{"formula": "InGa6Sb7", "sg": "R3m", "case": "+2% uniaxial strain along [11-20]", "xc": "PET-OMAD-S (machine-learned potential)", "E_strained − E_unstrained [meV per atom]": 2.266, "longitudinal stress in uniaxial tension (+) or compression (−) [GPa]": 1.241}
{"formula": "Ge2SSe", "sg": "P21/m", "case": "-0.8% uniaxial strain along [100]", "xc": "HSE06@PBE", "calculated electronic band gap [eV]": 1.37, "experimental value": "unstrained Ge2SSe (alloy, Pnma): band gap = 1.38 eV (polarised absorption and photoreflectance)"}
{"formula": "SnSSe", "case": "2D sheet, lattice fixed to that of TiSSe", "xc": "HSE03", "remark": "doubtful", "VBM depth below vacuum [eV]": 5.02}
{"formula": "Ni2AsSb", "sg": "P-6m2", "case": "at 6 GPa", "xc": "GGA-PBEsol", "atomic volume [Å^3/atom]": 14.8}